First-principles data

According to PET-MAD-S 1.6 (machine-learned potential), TaNb3As2P2 (Pmm2) (remark: without LO-TO splitting) has a highest optical phonon frequency at Γ of 348 cm^-1.
According to PET-OMAD-S (machine-learned potential), tetragonal CdSnS2 (P4/mmm) (+3% uniaxial strain along [100]) has a softest optical mode frequency at q = 0 (negative if unstable) of 47.00 cm^-1.
According to GGA-PBE, RuCoPtSi6 (P3m1) has a density of 6.557 g/cm3, a mean NN distance of 2.365 Å, a lattice constant a of 3.851 Å, a c lattice constant of 10.32 Å and a mean bond length between the Pt site and its 8 nearest neighbours of 2.523 Å.
According to GGA-PBEsol, K5AgS3 (P-62m) (+3% biaxial strain in the (0001) plane, other dimensions held) has a softest optical mode frequency at q = 0 (negative if unstable) of 48.67 cm^-1.
According to HSE, orthorhombic GeTiO4 (Cmmm) (on the lattice of GeSiO4) has a calculated lowest direct bandgap of 3.259 eV.
According to GGA-PBEsol, Ge3Si3N8 (C2) has a shortest Si nearest-neighbour distance of 1.733 Å and a longest Si–neighbour distance in the first coordination sphere of 1.761 Å.
At the PBE+U level, tetragonal ZnMnK2F6 (P4/mmm) shows a formation energy of -2.93 eV per atom.
At the CHGNet 0.3.0 (machine-learned potential) level, Ni shows an atomic volume of 10.8 Å3/atom. When it is measured, the volume is 10.94 Å³/atom (diffraction).
At the r²SCAN level, SrAl2ZrO6 (P4/mmm) (at 6 GPa) shows a relative change in volume ΔV/V_0 of -2.622 %.
According to MS2, monoclinic Ti2Nb2CN (Pm) has an electronic DOS in a window of about ±0.2 eV centered on the Fermi energy of 0.457 states/eV per atom.
At the GGA-PBE level, Mg2CdIn2SiO8 (Cm) (-1.6% biaxial strain in the (001) plane) shows an electron band mass of 0.27 m_0.
According to MACE-MPA-0 (machine-learned potential), Al8C3Si3 (Cm) (+1% biaxial strain in the (001) plane) has a ΔE vs. the undeformed cell of 1.172 meV atom⁻¹ and an average in-plane stress (tensile positive) of 1.242 GPa.
According to GGA-PBEsol, Ag (at 3 GPa) has an atomic volume of 16.2 Å3/atom. As measured, Ag (Fm-3m) at ambient pressure has a volume of 17.06 Å³/atom (diffraction).
At the PET-MAD-S 1.6 (machine-learned potential) level, monoclinic Sc3B5As8 (Pm) shows an atomic volume of 17.6 Å3/atom.
According to GGA-PBEsol, trigonal LuLaO3 (P3m1) (remark: doubtful: it includes the strain energy of another functional's geometry) has a formation energy of -3.45 eV per atom.
At the LDA level, tetragonal GeBiSbSe4 (I-4m2) shows an atomic volume of 25.5 Å3/atom.